Computed values

PBE run on Nb2Ti2ZrN5 (space group R3m), +3% shear strain between [0001] and [1-100] finished: DOS within ~0.2 eV of E_F = 0.401 states/eV per atom, energy relative to the unstrained structure = 5.947 meV per atom, σ_shear = 6.019 GPa
WC run on NiCo (space group P4/mmm), +1.5% biaxial strain in the (001) plane finished: DOS within ~0.2 eV of E_F = 1.172 states/eV per atom, spin polarization P close to the Fermi level = -72.11 %, maximum atom-resolved spin moment = 1.683 Bohr magnetons; vs lab value: unstrained NiCo (alloy, Fm-3m): ordered moment 1.8 μB (for Co, neutron diffuse scattering)
PBEsol run on Al2Ti4CN (space group P-3m1), -3.6% biaxial strain in the (10-10) plane, other dimensions held finished: DOS within ~0.2 eV of E_F = 0.426 states/eV per atom, half-trace of the in-plane stress tensor (compression negative) = -16.49 GPa
revPBE run on Co4HfSc (space group F-43m) finished: DOS within ~0.2 eV of E_F = 1.081 states/eV per atom